DFT results

MoNbO<sub>5</sub> (#38) (-1% [001] uniaxial strain) was studied in PBE, where its mean atomic volume equals 13.8 Å³ per atom.

Within PBEsol, Ta7Fe6 (R-3m) (no spin) is found to have an average DOS within approximately ±0.4 eV of the Fermi level of 1.412 states/eV per atom.

RuBiO<sub>3</sub> (#221) was studied in revPBE, where its average DOS within approximately ±0.2 eV of the Fermi level equals 0.706 states/eV per atom, its spin polarisation in the vicinity of the Fermi level equals -47.58 % and its maximum spin magnetic moment on a single atom equals 0.590 Bohr magnetons.

Within SevenNet-l3i5+D3(BJ) (machine-learned potential), TiO<sub>2</sub> (#152) is found to have a mean atomic volume of 17.0 Å³ per atom. When TiO2 (P42/mnm) is measured, the volume is 10.40 Å³/atom (diffraction).

Ge<sub>4</sub>S<sub>6</sub>TeSe (#6) (with the lattice vectors of Sn<sub>4</sub>S<sub>6</sub>TeSe) was studied in PBE+D3(BJ), where its avg. NN distance r<sub>NN</sub> equals 2.522 angstrom and its average of the 6 shortest interatomic distances from the Ge site equals 2.575 angstrom.

Within PET-OMat-S+D3(BJ) (machine-learned potential), InGa3Se3S (P3m1) (at 3 GPa) is found to have a mean atomic volume of 23.0 Å³ per atom.

NiRuGe<sub>4</sub> (#166) (biaxially strained by +1% in the (10-10) plane) was studied in r2SCAN, where its average DOS within approximately ±0.2 eV of the Fermi level equals 0.445 states/eV per atom, its E<sub>strained</sub> − E<sub>unstrained</sub> equals 1.198 meV atom⁻¹ and its mean in-plane stress σ<sub>∥</sub> (positive = tensile) equals 1.391 GPa.

Within PBE, CuSrOS (#63) is found to have a mean atomic volume of 19.6 Å³ per atom.